{"formula": "orthorhombic CrAlZr6O2", "sg": "Amm2", "xc": "PBEsol", "electronic density of states near the Fermi level (within about 0.2 eV) [states/eV per atom]": 0.740}
{"formula": "tetragonal NbTiHfGe", "sg": "P4mm", "xc": "PBEsol", "frequency of the lowest Γ-point optical mode (negative values denote imaginary frequencies) [1/cm]": 138.1}
{"formula": "monoclinic PtZrS3Se", "sg": "Pm", "xc": "r²SCAN+rVV10", "density ρ [g cm⁻³]": 5.928, "avg. NN distance rNN [Å]": 2.446, "lattice parameter a [Å]": 5.915, "unit-cell edge length b [Å]": 3.644, "unit-cell parameter c [Å]": 6.009, "conventional-cell β [°]": 93.80}
{"formula": "monoclinic In2BaO4", "sg": "P2_1/m", "xc": "revTPSS", "theoretical direct gap Eg,dir [eV]": 2.426, "measured": "In2BaO4 (monoclinic, P21/c): band gap = 2.8 eV (powder, diffuse reflectance)"}
{"formula": "orthorhombic AlMg2SbN4", "sg": "Pmn2_1", "case": "-1.5% uniaxial strain along [001]", "xc": "PET-OMat-S+D3(BJ) (machine-learned potential)", "elastic strain energy [meV per atom]": 1.782, "tension-positive uniaxial stress [GPa]": -2.887}
{"formula": "trigonal SnHf2SSe5", "sg": "P3m1", "case": "-1% biaxial strain in the (0001) plane", "xc": "PET-OMAD-S+D3(BJ) (machine-learned potential)", "average volume per atom [Å3/atom]": 22.4}
{"formula": "orthorhombic Sc2S3", "sg": "Fddd", "case": "at 1 GPa", "xc": "HSE06", "theoretical direct gap Eg,dir [eV]": 1.974, "directionally averaged hole effective mass (harmonic mean) [m0]": 0.450, "measured": "Sc2S3 (Fddd) at ambient pressure: band gap = 2.8 eV"}
{"formula": "B2 VRu", "sg": "Pm-3m", "case": "+1.2% uniaxial strain along [111]", "xc": "LDA", "electronic density of states near the Fermi level (within about 0.2 eV) [states/eV per atom]": 1.605, "Fermi velocity averaged over the Fermi surface [10⁵ m/s]": 3.104, "elastic strain energy [meV per atom]": 1.615, "tension-positive uniaxial stress [GPa]": 3.271}
{"formula": "Al2ZnO4 spinel", "sg": "Fd-3m", "xc": "PBEsol", "average volume per atom [Å3/atom]": 9.5, "measured": "volume = 9.44 Å³/atom (diffraction)"}
{"formula": "rorisite (CaFCl)", "sg": "P4/nmm", "xc": "DD-r²SCANH", "theoretical energy band gap [eV]": 9.25}
{"formula": "tetragonal Co5V4P5", "sg": "I-4", "xc": "PET-OMat-S (machine-learned potential)", "remark": "without LO-TO splitting", "highest optical phonon frequency at Γ [1/cm]": 397}
{"formula": "Fe6IrPtAl8", "sg": "I4/mmm", "xc": "BEEF-vdW", "remark": "doubtful: it includes the strain energy of another functional's geometry", "formation energy per atom [eV atom⁻¹]": -0.50}